According to HSE06 with spin-orbit coupling, Bi2Ge3Te6 (R3m) has a calculated band gap of 0.0 eV. As measured, Bi2Ge3Te6 (R-3m) has a band gap of 0.24 eV (0 K).
According to HSE06, MnAs2O6 (P-31m, #162) has a calculated least direct gap of 3.72 eV and a calculated band gap with spin-orbit coupling of 3.61 eV.
At the r²SCAN+rVV10 level, the neutral point defect v_In in InGeTe (R-3m, #166) shows a change of the net moment by a vacancy of 0.00 μB.
According to r²SCAN+rVV10, B8O (Cm, #8) (remark: no self-trapped carrier was found) has a hole self-trapping energy of 0.00 eV.
At the HSE06, as a correction to r²SCAN+rVV10 level, the Cd4OS3(120) surface (Pmn21, #31) shows an ionisation energy by HSE06 of 6.71 eV and an electron affinity by HSE06 of 4.87 eV.
At the r²SCAN+rVV10 level, the (102) surface of Zn3BeTe4 (I-42m) shows an ionization energy of 5.5 eV.
At the r²SCAN+rVV10 level, the CdZn2O3(310) surface (Cmc21, #36) shows a surface energy of 1.2 J/m2.
According to r2SCAN, Ba2BiF2 (I4/mmm, #139) has a calculated band gap of 0.0 eV.
At the r2SCAN level, pyrochroite Mn(OH)2 (P-3m1, #164) shows a volume of 9 Å³/atom. In experiments on it, the volume is 8.20 Å³/atom (300 K, diffraction).
At the r2SCAN level, RbNi5Sb3 (Cmcm, #63) shows a net magnetic moment of 0.0 μB/atom.
At the r2SCAN level, Hf4CuGe4 (Pnma, #62) shows a formation energy of -0.6 eV/atom.
According to r2SCAN, Ag3Zr2F14 (P-1, #2) has a largest atomic moment of 0.61 μB, a magnetisation of 0.00 T and a lead of parallel spins over the best other order of -40 meV per magnetic atom.
According to the study of doping limits (r²SCAN, against HSE06's band edges), CuGaTeS (Cc, #9) has a n-type doping limit below the conduction-band bottom of 0.64 eV, a p-type doping limit above the valence-band top of -0.23 eV and a lower doping limit of -0.23 eV.
At the r²SCAN+rVV10 level, WRu3 (P-6m2, #187) shows a density of 14.43 g/cm³, an energy above competing phases of 132 meV/atom, a cohesive energy of 7.04 eV/atom and a states at Fermi level of 0.96 per eV per atom.
At the r2SCAN level, the ZnFeGe2O6(010) surface (C2/c, #15) shows a work function of 4.2 eV.
According to r2SCAN, Sc2HfN2 (R-3m, #166) has a net magnetic moment of 0.0 μB/atom.